DFT results

## KCl(100) with a BaH₂(011) overlayer
r²SCAN+rVV10 with HSE06 band edges results
VBO (BaH₂ relative to KCl): 2.31 eV
CBO (BaH₂ relative to KCl): -0.402 eV

## rock-salt ZrN (space group No. 225)
DFT-r2SCAN results
incompressibility: 264 GPa
lab value: bulk modulus 248 GPa

## Sr₃GaN₃(0001) with a cubic ZnS(111)B overlayer, fit 2
r²SCAN+rVV10 with HSE06 band edges results
VBO (ZnS relative to Sr₃GaN₃): -0.805 eV
CBO (ZnS relative to Sr₃GaN₃): 1.18 eV

## NiAl(110)/Nb₃Se₄(101̄0)
r²SCAN+rVV10 results
work of separation: 1.45 J/m2
minimum interfacial distance: 2.42 Å
junction contact potential: 1.30 eV

## F-43m LiAlGe(110) on Fd-3m Ge(110)
r²SCAN+rVV10 with HSE06 band edges results
VBO (LiAlGe relative to Ge): 0.167 eV
CBO (LiAlGe relative to Ge): -0.179 eV

## NiSi₂(110)/Ag₂O(110)
r²SCAN+rVV10 results
remark: this method failed a lab check: work of separation
work of separation: 2.48 J/m2

## monolayer Bi2Se3 on Pb(111)
r²SCAN+rVV10 results
energy per unit area to separate the interface into unrelaxed slabs: 0.441 J/m2
interfacial spacing: 3.11 Å
WF of the contact: 3.93 eV
change in vacuum level upon adsorption of the 2D material: 0.676 eV

## Ca₄Bi₂O(001) with a HgCdTe₂(001) [zincblende (100)] overlayer
r²SCAN+rVV10 with HSE06 band edges results
VBO (HgCdTe₂ relative to Ca₄Bi₂O): -0.653 eV
CBO (HgCdTe₂ relative to Ca₄Bi₂O): -1.14 eV

## MoSeS on ZrSe2
r²SCAN+rVV10 with HSE06 band edges results
CBO (MoSeS relative to ZrSe₂): 0.544 eV

## L1₀-ordered AgAu
DFT-r2SCAN results
elastic shear modulus: 27 GPa
E: 75 GPa

## bilayer Ti2PTe2
r²SCAN+rVV10 results
remark: this method failed a lab check: work of separation
work of separation: 0.361 J/m2

## Fm-3m NdS(100) on I4/mmm Sr2TiO4(001)
r²SCAN+rVV10 results
remark: this method failed a lab check: work of separation
work of separation: 1.57 J/m2

## WSe₂(0001) with a c-BN(110) overlayer
r²SCAN+rVV10 with HSE06 band edges results
VBO (BN relative to WSe₂): -2.93 eV
CBO (BN relative to WSe₂): 1.45 eV

## Ni/a-HfSiO₄ interface
DFT-r2SCAN results
remark: a learned potential made the glass
electrode work function (WF) after interface cleavage: 4.39 eV
work per unit area to separate the interface without relaxation: 1.09 J/m2

## Dy₂O₂Te(103)/AlInAs₂(112) [zincblende (110)]
r²SCAN+rVV10 results
work of separation: 1.04 J/m2
minimum interfacial distance: 1.84 Å
interface dipole Δ: -1.10 eV

## Mg₃NF₃(100) with an YF₃(010) overlayer
r²SCAN+rVV10 with HSE06 band edges results
VBO (YF₃ relative to Mg₃NF₃): -4.96 eV
CBO (YF₃ relative to Mg₃NF₃): -0.131 eV

## Au(111)/MgAs₄(101)
r²SCAN+rVV10 with HSE06 band edges results
remark: this method failed a lab check: a barrier's change between two metals on one substrate
ΦBn: 0.684 eV
ΦBp: 0.719 eV

## ScOBr on CdPSe3
r²SCAN+rVV10 with HSE06 band edges results
remark: this method failed a lab check: barrier for holes
VBO (CdPSe₃ relative to ScOBr): 1.89 eV

## ZnGa₂O₄(111)/YPO₄(110)
r²SCAN+rVV10 results
work of separation: 1.32 J/m2
minimum interfacial distance: 1.88 Å
interface dipole Δ: 0.0120 eV

## P4/nmm PrOCl(001) on I-4 Cu2ZnSnSe4(001), fit 2
r²SCAN+rVV10 results
work of separation: 0.407 J/m2
minimum interfacial distance: 2.64 Å
interface dipole Δ: -0.231 eV

## YP(100)/GaP(110)
r²SCAN+rVV10 results
minimum interfacial distance: 2.22 Å
interface dipole Δ: -0.574 eV

## CoSi₂(111)/AgGaTe₂(101)
r²SCAN+rVV10 results
remark: this method failed a lab check: work of separation
work of separation: 1.14 J/m2

## In(001)/V₃Sn(100)
r²SCAN+rVV10 results
work of separation: 2.09 J/m2
minimum interfacial distance: 2.72 Å
junction contact potential: 0.256 eV

## HfTe₃(001)/LaSe(100)
r²SCAN+rVV10 results
work of separation: 1.18 J/m2
minimum interfacial distance: 3.19 Å
junction contact potential: 2.73 eV

## Sn(110)/ZrRu(100), fit 2
r²SCAN+rVV10 results
work of separation: 3.77 J/m2
minimum interfacial distance: 2.77 Å
junction contact potential: 0.434 eV

## Pnma LaGaO3(100) on R-3m NaInS2(10-14)
r²SCAN+rVV10 with HSE06 band edges results
VBO (LaGaO₃ relative to NaInS₂): -1.97 eV
CBO (LaGaO₃ relative to NaInS₂): 0.726 eV

## hexagonal CuI(0001)A with a BaSe₃(100) overlayer
r²SCAN+rVV10 with HSE06 band edges results
VBO (BaSe₃ relative to CuI): -0.889 eV
CBO (BaSe₃ relative to CuI): -1.63 eV

## MoSe2 on HfNCl
r²SCAN+rVV10 results
binding energy Eb: 14.5 meV/Å²
interlayer spacing: 3.44 Å
interface dipole Δ: 0.108 eV

## MgNb₂O₆(100)/Si(110)
r²SCAN+rVV10 results
work of separation: 0.907 J/m2
minimum interfacial distance: 1.73 Å
interface dipole Δ: -2.52 eV

## Nb₅B₆(010)/NiSi(011)
r²SCAN+rVV10 results
work of separation: 4.25 J/m2
minimum interfacial distance: 2.14 Å
junction contact potential: -1.04 eV

## P4/nmm LaSF(001) on I-42d CuInSe2(110)
r²SCAN+rVV10 results
work of separation: 0.637 J/m2
minimum interfacial distance: 2.27 Å
interface dipole Δ: -0.307 eV

## Pt(111)/NaTaO₃(001)
r²SCAN+rVV10 with HSE06 band edges results
ΦBn: 0.908 eV